Calculated properties

Task: estimate the DFT-r2SCAN result for chalcopyrite CdGeP2 in I-42d (+0.5% (001) biaxial strain).
Answer: average volume per atom 23 Å³/atom
Experimentally, unstrained CdGeP2 (I-42d) has a volume of 22.15 Å³/atom (diffraction).